Simulation summary

According to HSE06, orthorhombic SrGeO₃ (P2₁2₁2₁, no. 19) has a computed bandgap of 5.42 eV. Experimentally, SrGeO3 (cubic perovskite, Pm-3m) has a band gap of 2.8 eV.
At the evGW0 level, trigonal GaGeO₃ (P-31m, no. 162) shows a computed bandgap of 5.02 eV.
At the HSE06 level, tetragonal AlGaAg₂Se₄ (I-4, no. 82) shows a computed bandgap of 1.88 eV.
According to HSEsol, monoclinic Cd₈Mg₈Te₃Se₁₂S (C2, no. 5) has a computed bandgap of 2.31 eV.